First-principles data

Ti$_4$VN$_5$ (R$\bar{3}$m, no. 166), biaxially strained by +2.25% in the (11$\bar{2}$0) plane; GFN1-xTB (tight binding); volume: 9 Å³ per atom
6H-SiC (P63mc); PET-OMat-S (machine-learned potential); volume: 10 Å³ per atom; vs expt.: volume 10.36 Å³/atom (6-layer polytype, diffraction)
Ta$_2$Tc$_3$Fe (P6$_3$/mmc, no. 194); DFT (PBE); volume: 15 Å³ per atom
β-tin, uniaxially strained by -1.6% along [110]; GFN1-xTB (tight binding); volume: 22 Å³ per atom; vs expt.: unstrained Sn (I41/amd): volume 27.06 Å³/atom (298 K, diffraction)
PtNi$_5$Ge$_2$Si$_4$ (Pm, no. 6), biaxially strained by -1.5% in the (010) plane; MACE-MPA-0 (machine-learned potential); volume: 13 Å³ per atom
TaWSi$_4$ (C2/m, no. 12), uniaxially strained by -1.5% along [100]; DFT (PBE); volume: 14 Å³ per atom
LuMg$_3$ (Pm$\bar{3}$m, no. 221); r2SCAN meta-GGA; volume: 24 Å³ per atom
SnSi$_9$ (I$\bar{4}$, no. 82); PET-OMat-S (machine-learned potential); volume: 22 Å³ per atom
Zr$_2$SiGeTe$_8$ (Pmmm, no. 47); r2SCAN meta-GGA; volume: 32 Å³ per atom
SrCaTi$_2$O$_6$ (Cmmm, no. 65); SevenNet-l3i5 (machine-learned potential); volume: 12 Å³ per atom
Ta$_3$Ge$_4$Si$_2$ (C222, no. 21), uniaxially strained by -1% along [001]; r2SCAN meta-GGA; volume: 15 Å³ per atom
Li2TaNbO6 (R3), -1.5% biaxial strain in the (0001) plane; DFT (PBEsol); volume: 11 Å³ per atom
LuLaIr$_6$B$_4$ (P6/mmm, no. 191); DFT (PBE); volume: 14 Å³ per atom
LuCr4Si2 (Pnnm); DFT (PBE); volume: 14 Å³ per atom
Ba$_2$ZrNbO$_6$ (P4/mmm, no. 123), uniaxially strained by +2% along [100]; DFT (PBE); volume: 15 Å³ per atom
Cs$_2$AgInBr$_3$Cl$_3$ (Fmm2, no. 42); DFT (PBEsol); volume: 30 Å³ per atom
rutile GeO2 (P42/mnm); CHGNet 0.3.0 (machine-learned potential); volume: 10 Å³ per atom; vs expt.: volume 9.22 Å³/atom (diffraction)
WMo3STe7 (Pm); r2SCAN+rVV10; volume: 25 Å³ per atom
AlBSb$_2$ (R3m, no. 160), pressurized to 3 GPa; DFT (PBEsol); volume: 22 Å³ per atom
TlInSeTe (Ima2), +1% biaxial strain in the (010) plane; DFT (PBEsol); volume: 30 Å³ per atom
MnP-type nickel monosilicide, biaxially strained by +1.6% in the (001) plane; DFT-LDA; volume: 12 Å³ per atom; vs expt.: unstrained NiSi (Pnma): volume 12.10 Å³/atom (diffraction)
Mg$_3$Zn$_4$O$_7$ (Cm, no. 8), ordering with Cm symmetry, 43% of pairs unlike; r2SCAN meta-GGA; volume: 12 Å³ per atom
Cd$_2$SnGeAs$_4$ (P1, no. 1); DFT (PBEsol); volume: 27 Å³ per atom
cadmium sulphide (CdS) (P6$_3$mc, no. 186); BLYP+D3; volume: 25 Å³ per atom; vs expt.: CdS (F-43m): volume 24.81 Å³/atom (diffraction)
Sn$_2$HfGeSi$_2$N$_8$ (Pm, no. 6); DFT-LDA; volume: 13 Å³ per atom
Ga$_2$AlPAs$_2$ (I$\bar{4}$m2, no. 119); DFT (PBEsol); volume: 22 Å³ per atom
Ga$_3$AlAs$_4$ (P3m1, no. 156); DFT (PBE); volume: 24 Å³ per atom
CuBiH$_4$ (Cmmm, no. 65), pressurized to 1 GPa; PBE+D3(BJ); volume: 11 Å³ per atom
molybdenum(VI) oxide (MoO$_3$) (Pm$\bar{3}$m, no. 221); r2SCAN meta-GGA (remark: doubtful: two programs disagree under PBEsol); volume: 14 Å³ per atom; vs expt.: MoO3 (Pnma): volume 12.69 Å³/atom (diffraction)
Ga$_2$TeSe (P$\bar{6}$m2, no. 187), pressurized to 2 GPa; PBE+D3(BJ); volume: 26 Å³ per atom
NaAlSi (P4/nmm, no. 129); DFT (PBEsol); volume: 20 Å³ per atom; vs expt.: volume 21.03 Å³/atom (diffraction)
CoPtNi4Cu2 (P3m1), at 7.5 GPa; DFT (PBEsol); volume: 11 Å³ per atom